Calculated properties

compound, symmetry, case, experiment, method, remark, result
GaN, Fm-3m, on the lattice of ScN, "unstrained GaN (hexagonal, P63mc): bulk modulus = 193 GPa (Voigt average of measured single-crystal stiffnesses)", GGA-PBE, -, incompressibility 77 GPa
Ni, Im-3m, -, "Ni (Fm-3m): volume = 10.94 Å³/atom (293 K, diffraction)", optB86b-vdW, -, mean atomic volume 10.7 Å³/atom
Ca₂NH, P-3m1, -, "Ca2NH (Fd-3m): volume = 16.28 Å³/atom (293 K, diffraction)", LDA, -, mean atomic volume 15.1 Å³/atom
Ga3Te2S, P-3m1, -, -, LDA, doubtful, electronic density of states near the Fermi level (within about 0.2 eV) 0.403 states/eV per atom
RuCo₂NiSi₈, R3m, under biaxial strain of +1.5% in the (0001) plane, -, GGA-PBE, doubtful, elastic strain energy 5.335 meV/atom
Li₃V₃S₅Se, Cm, "+1.5% biaxial strain in (001), no Poisson relaxation", -, PET-OMAD-S (machine-learned potential), -, elastic strain energy 3.777 meV/atom; half-trace of the in-plane stress tensor (compression negative) 2.682 GPa
hcp Zn, P63/mmc, +0.75% biaxial strain in the (11-20) plane, "unstrained Zn (hcp, P63/mmc): density = 7.14 g/cm³ (293 K); unstrained Zn (hex, P63/mmc): a = 2.66 Å", GGA-PBEsol, -, a-axis length 2.622 Å; lattice parameter c 4.807 Å; D_calc 7.625 g/cc; mean nearest-neighbour distance 2.602 Å; shortest Zn–X distance (X in the first shell) 2.602 Å; longest Zn bond length in the first coordination shell 2.844 Å
NbCrN₂, P4/mmm, uniaxial [100] strain of +3%, -, HSE, -, magnetic moment 0.64 μB per atom